We ran PBE on Au₉FeSc₄Si₇ [P6̄] and found that its highest spin magnetic moment among all atomic sites is 3.200 Bohr magnetons.
We ran HSE06 on Sr2TiRuO6 [P4/mmm] and found that its highest spin magnetic moment among all atomic sites is 1.434 Bohr magnetons.
When westerveldite (FeAs) is calculated with LDA, the highest spin magnetic moment among all atomic sites is 0.807 Bohr magnetons. In experiments on it, the ordered moment is 0.5 μB (MnP type, for Fe, double-helical spin order).
We ran PBE+U on Ni₃CrLi₄O₈ [R3̄m] and found that its highest spin magnetic moment among all atomic sites is 2.200 Bohr magnetons.
When VLuCaO₄ [Aem2] is calculated with PBE+U, the highest spin magnetic moment among all atomic sites is 1.850 Bohr magnetons.
We ran PBE+U on NaCrGa4O8 [Pmna] and found that its highest spin magnetic moment among all atomic sites is 2.940 Bohr magnetons.
When CsRb2MnF6 [P-1] is calculated with r2SCAN, the highest spin magnetic moment among all atomic sites is 3.750 Bohr magnetons.
When Co₂Cs₆O₅ [P4₂/mnm] is calculated with r2SCAN, the highest spin magnetic moment among all atomic sites is 2.460 Bohr magnetons.
When eskolaite (Cr₂O₃) ((112̄0) biaxial strain, ε = -0.5%) is calculated with PBE, the highest spin magnetic moment among all atomic sites is 2.808 Bohr magnetons. In the lab, unstrained Cr2O3 (R-3c) shows an ordered moment of 2.48 μB (for Cr, by spherical neutron polarimetry).
When VTi₃O₈ [C2/m] (uniaxially strained by +3% along [010]) is calculated with PBEsol, the highest spin magnetic moment among all atomic sites is 0.716 Bohr magnetons, the total energy per atom referenced to zero strain is 9.706 meV per atom and the uniaxial stress σ (positive in tension) is 9.861 GPa.
When Mn4CAs2 [P-62m] is calculated with PBE, the highest spin magnetic moment among all atomic sites is 2.440 Bohr magnetons.
We ran PBE+U on Ti₂MnNaF₁₁ [C2/m] and found that its highest spin magnetic moment among all atomic sites is 4.670 Bohr magnetons.
We ran PBE on GdN [Fm3̄m] ((110) biaxial strain, ε = +1%) and found that its highest spin magnetic moment among all atomic sites is 6.805 Bohr magnetons, its total energy per atom referenced to zero strain is 2.835 meV per atom and its average in-plane stress (σxx + σyy)/2 (tensile > 0) is 3.151 GPa. When GdN (Fm-3m) is measured, the ordered moment is 7 μB (film, 79.4 nm, for Gd, SQUID saturation magnetisation).
When MnO [R-3m] is calculated with PBE0, the highest spin magnetic moment among all atomic sites is 4.256 Bohr magnetons. Measurements on it find an ordered moment of 4.7 μB (NaCl type, rhombohedrally distorted, for Mn).
When rhombohedral FeBiO₃ [R3c] ((0001) biaxial strain, ε = +3.6%) is calculated with mBJ, the highest spin magnetic moment among all atomic sites is 4.004 Bohr magnetons. In the lab, unstrained FeBiO3 (perovskite, R3c) shows an ordered moment of 3.7 μB (for Fe, neutron diffraction).
When Co₅La [Cccm] (uniaxially strained by -2.4% along [010]) is calculated with LDA, the highest spin magnetic moment among all atomic sites is 1.224 Bohr magnetons, the total energy per atom referenced to zero strain is 2.419 meV per atom and the uniaxial stress σ (positive in tension) is -2.556 GPa. As measured, unstrained Co5La (P6/mmm) has an ordered moment of 1.6 μB (for Co, 293 K, time-of-flight neutron powder diffraction).
When FeBa₃N₃ [P6₃/m] is calculated with SCAN, the highest spin magnetic moment among all atomic sites is 1.705 Bohr magnetons.
When Cr₅CaBa₄O₁₅ [P4/m] is calculated with PBE+U, the highest spin magnetic moment among all atomic sites is 2.660 Bohr magnetons.
When KMn2Nb3O10 [P4/mmm] is calculated with PBE+U, the highest spin magnetic moment among all atomic sites is 4.680 Bohr magnetons.
We ran PBE on FeCrO3 [R32] and found that its highest spin magnetic moment among all atomic sites is 3.655 Bohr magnetons.
We ran r2SCAN on FeCo₂K₅O₆ [I4̄2d] and found that its highest spin magnetic moment among all atomic sites is 3.830 Bohr magnetons.
We ran PBEsol on Mg3FeSi2O8 [Pmc21] (-1% biaxial strain in the (001) plane) and found that its highest spin magnetic moment among all atomic sites is 3.571 Bohr magnetons, its total energy per atom referenced to zero strain is 1.981 meV per atom and its average in-plane stress (σxx + σyy)/2 (tensile > 0) is -2.821 GPa.
We ran PBE+U on Nb₄Mn₂K₂O₁₃ [C2/m] and found that its highest spin magnetic moment among all atomic sites is 4.590 Bohr magnetons.
When ZnFeTe₂ [P4̄m2] (uniaxially strained by +2.4% along [110]) is calculated with rev-vdW-DF2, the highest spin magnetic moment among all atomic sites is 2.715 Bohr magnetons, the total energy per atom referenced to zero strain is 0.863 meV per atom and the uniaxial stress σ (positive in tension) is 0.510 GPa.
When MnO2 [Fd-3m] (spins alternating (001) planes) is calculated with PBEsol, the highest spin magnetic moment among all atomic sites is 2.647 Bohr magnetons and the E − EFM (FM-initialized reference) is -14.21 meV per Mn atom. Experimentally, MnO2 (P42/mnm) has an ordered moment of 2.34 μB (for Mn).
We ran PBE+U on VTlSrF₆ [P3̄1c] and found that its highest spin magnetic moment among all atomic sites is 1.890 Bohr magnetons.
When CuCoLa₂Sb₄ [P4̄m2] ((001) biaxial strain, ε = +1.5%) is calculated with LDA (remark: doubtful), the highest spin magnetic moment among all atomic sites is 0.319 Bohr magnetons.
We ran HSE06 on CrAgO₂ [C2/m] and found that its highest spin magnetic moment among all atomic sites is 2.867 Bohr magnetons.
When Cr₄Cu₃PbO₁₂ [R3̄] is calculated with r2SCAN, the highest spin magnetic moment among all atomic sites is 2.620 Bohr magnetons.
We ran PBEsol on tetragonal MoNiSr₂O₆ (uniaxially strained by +2% along [100]) and found that its highest spin magnetic moment among all atomic sites is 1.546 Bohr magnetons. Experiment gives unstrained MoNiSr2O6 (I4/m) an ordered moment of 1.88 μB (for Ni, 20 K, neutron powder diffraction).
When HfWTi2O8 [Imm2] (-2.4% uniaxial strain along [010]) is calculated with WC, the highest spin magnetic moment among all atomic sites is 0.953 Bohr magnetons.
When Fe3AsO7 [R3m] is calculated with r2SCAN, the highest spin magnetic moment among all atomic sites is 4.040 Bohr magnetons.